- Al3B2As5 [R3m]: PBEsol density 4.150 g/cm³, mean distance to the nearest neighbour 2.241 Å, lattice constant a 3.752 Å, lattice constant c 46.98 Å, mean distance from the Al site to its 4 nearest neighbours 2.392 Å
- AuGaSe2 [P3m1]: PBEsol density 7.035 g/cm³, mean distance to the nearest neighbour 2.470 Å, lattice constant a 4.178 Å, lattice constant c 6.630 Å, mean distance from the Ga site to its 4 nearest neighbours 2.540 Å
- NaKH2S2 [Pccm]: PBE density 1.427 g/cm³, mean distance to the nearest neighbour 1.914 Å, lattice constant a 4.867 Å, lattice constant b 7.655 Å, lattice constant c 8.006 Å, mean distance from the K site to its 8 nearest neighbours 3.278 Å
- Ga4Al3Sb3As4 [R3m]: PBE density 4.603 g/cm³, mean distance to the nearest neighbour 2.533 Å, lattice constant a 4.209 Å, lattice constant c 72.27 Å, mean distance from the Sb site to its 4 nearest neighbours 2.643 Å
- LiPbTiH6 [F-43m], under biaxial strain of -2% in the (001) plane: PBE density 4.375 g/cm³, mean distance to the nearest neighbour 1.914 Å, shortest distance from Li to its first shell of neighbours 1.843 Å, longest distance from Li to its first shell of neighbours 1.948 Å, strain normal to the (001) plane 1.381 %
- Ta3SbO10 [Pmm2]: PBEsol density 7.080 g/cm³, mean distance to the nearest neighbour 1.933 Å, lattice constant a 3.852 Å, lattice constant b 3.853 Å, lattice constant c 13.03 Å, mean distance from the Sb site to its 6 nearest neighbours 1.985 Å
- MgCu5O6 [Cm]: PBE density 5.148 g/cm³, mean distance to the nearest neighbour 1.955 Å, lattice constant a 11.94 Å, lattice constant b 3.231 Å, lattice constant c 7.662 Å, β of the conventional cell 107.1 °
- K2TaVO6 [P4/mmm]: PBE density 5.524 g/cm³, mean distance to the nearest neighbour 2.096 Å, lattice constant a 3.950 Å, lattice constant c 7.824 Å, mean distance from the V site to its 6 nearest neighbours 1.945 Å
- CaCdBe6S8 [P-42m]: r2SCAN density 2.737 g/cm³, mean distance to the nearest neighbour 2.219 Å, lattice constant a 5.196 Å, lattice constant c 10.41 Å, mean distance from the Be site to its 4 nearest neighbours 2.182 Å
- Hf2Pd3AlCl2 [I-4m2]: PBE+D3(BJ) density 8.122 g/cm³, mean distance to the nearest neighbour 2.578 Å, lattice constant a 3.441 Å, lattice constant c 26.73 Å, mean distance from the Hf site to its 6 nearest neighbours 2.681 Å
- SnNbSe2Te2 [P3m1]: PBE+D3(BJ) density 6.776 g/cm³, mean distance to the nearest neighbour 2.770 Å, lattice constant a 3.587 Å, lattice constant c 13.74 Å, mean distance from the Sn site to its 6 nearest neighbours 2.963 Å
- La3Co2 [R-3]: r2SCAN density 7.103 g/cm³, mean distance to the nearest neighbour 2.662 Å, lattice constant a 8.966 Å, lattice constant c 16.16 Å, mean distance from the Co site to its 9 nearest neighbours 2.996 Å
- GaInY2N4 [P4/mmm]: PBEsol density 6.683 g/cm³, mean distance to the nearest neighbour 2.258 Å, lattice constant a 3.333 Å, lattice constant c 9.359 Å, mean distance from the Y site to its 6 nearest neighbours 2.351 Å
- Ag3In3PbSb [Pm]: r2SCAN density 8.422 g/cm³, mean distance to the nearest neighbour 2.831 Å, lattice constant a 5.593 Å, lattice constant b 4.568 Å, lattice constant c 7.694 Å, β of the conventional cell 90.13 °
- BiVO3 [R3m]: PBEsol density 8.353 g/cm³, mean distance to the nearest neighbour 1.999 Å, lattice constant a 5.550 Å, lattice constant c 6.885 Å, mean distance from the V site to its 6 nearest neighbours 1.980 Å
- Fe5Co4Pt [P4/mmm]: PBE density 9.834 g/cm³, mean distance to the nearest neighbour 2.476 Å, lattice constant a 2.797 Å, lattice constant c 15.33 Å, mean distance from the Pt site to its 8 nearest neighbours 2.692 Å
- Pd3Ru [Pm-3m]: PBE density 11.73 g/cm³, mean distance to the nearest neighbour 2.761 Å, lattice constant a 3.904 Å, mean distance from the Ru site to its 12 nearest neighbours 2.761 Å
- PtNi3Ge4 [Pm]: PBEsol density 9.871 g/cm³, mean distance to the nearest neighbour 2.363 Å, lattice constant a 5.390 Å, lattice constant b 3.519 Å, lattice constant c 5.868 Å, β of the conventional cell 90.16 °
- CSi5 [Imm2]: PBE density 2.552 g/cm³, mean distance to the nearest neighbour 2.071 Å, lattice constant a 3.569 Å, lattice constant b 10.86 Å, lattice constant c 5.117 Å, mean distance from the C site to its 4 nearest neighbours 1.982 Å
- KTiHf2O6 [Fm-3m]: PBE density 6.462 g/cm³, mean distance to the nearest neighbour 2.225 Å, lattice constant a 8.218 Å, mean distance from the Ti site to its 12 nearest neighbours 2.905 Å
- HfO2 [P3221]: r2SCAN density 4.793 g/cm³, mean distance to the nearest neighbour 1.937 Å, lattice constant a 6.127 Å, lattice constant c 6.729 Å, shortest distance from Hf to another atom 1.937 Å; vs experiment: HfO2 (phase not stated): density = 10.1 g/cm³
- GeSb [F-43m]: PBE density 4.823 g/cm³, mean distance to the nearest neighbour 2.791 Å, lattice constant a 6.445 Å, shortest distance from Ge to another atom 2.791 Å
- NiPtAl3 [P3m1]: PBEsol density 7.540 g/cm³, mean distance to the nearest neighbour 2.470 Å, lattice constant a 4.114 Å, lattice constant c 5.030 Å, mean distance from the Pt site to its 11 nearest neighbours 2.628 Å
- Zn2Ta2O7 [C2/m]: PBE density 6.543 g/cm³, mean distance to the nearest neighbour 1.894 Å, lattice constant b 8.653 Å, lattice constant c 5.393 Å, β of the conventional cell 104.3 °, mean distance from the Ta site to its 4 nearest neighbours 1.890 Å
- Al3InN4 [C2/m]: PBE density 5.414 g/cm³, mean distance to the nearest neighbour 2.048 Å, lattice constant a 9.959 Å, lattice constant b 2.988 Å, lattice constant c 5.267 Å, β of the conventional cell 99.76 °
- Heusler MnPd2Ge, under biaxial strain of +1.5% in the (001) plane: PBEsol density 9.846 g/cm³, mean distance to the nearest neighbour 2.653 Å, shortest distance from Pd to its first shell of neighbours 2.653 Å, longest distance from Pd to its first shell of neighbours 2.653 Å, strain normal to the (001) plane -2.817 %
- rutile-type WO2: PBEsol density 10.92 g/cm³, mean distance to the nearest neighbour 1.966 Å, lattice constant c 2.675 Å; vs experiment: WO2 (δ, P21/c): density = 10.82 g/cm³ (theoretical (X-ray) density)
- InCuOTe [Pmm2]: PBEsol density 6.553 g/cm³, mean distance to the nearest neighbour 2.236 Å, lattice constant a 3.806 Å, lattice constant b 4.008 Å, lattice constant c 5.349 Å, mean distance from the In site to its 2 nearest neighbours 2.137 Å
- NaTl-type LiIn: PBE density 4.980 g/cm³, mean distance to the nearest neighbour 2.976 Å, lattice constant a 6.874 Å, mean distance from the In site to its 8 nearest neighbours 2.976 Å; vs experiment: density = 5.158 g/cm³ (single crystal, 293 K), a = 6.786 Å
- CuZr [Pm-3m], +0.5% uniaxial deformation along [110]: r2SCAN density 7.447 g/cm³, mean distance to the nearest neighbour 2.816 Å, shortest distance from Zr to its first shell of neighbours 2.816 Å, longest distance from Zr to its first shell of neighbours 2.823 Å, mean transverse strain -0.206 %; vs experiment: unstrained CuZr (amorphous): density = 7.3 g/cm³ (melt-spun metallic glass ribbon)
- SiS2 [Pa-3]: PBE+D3(BJ) density 3.328 g/cm³, mean distance to the nearest neighbour 2.327 Å, lattice constant a 5.688 Å, shortest distance from Si to another atom 2.327 Å; vs experiment: SiS2 (Ibam): density = 2020 kg/m³ (298 K)
- SrTaO2Se [P4/mmm]: LDA density 7.569 g/cm³, mean distance to the nearest neighbour 2.294 Å, lattice constant a 4.045 Å, lattice constant c 5.089 Å, mean distance from the Ta site to its 4 nearest neighbours 2.022 Å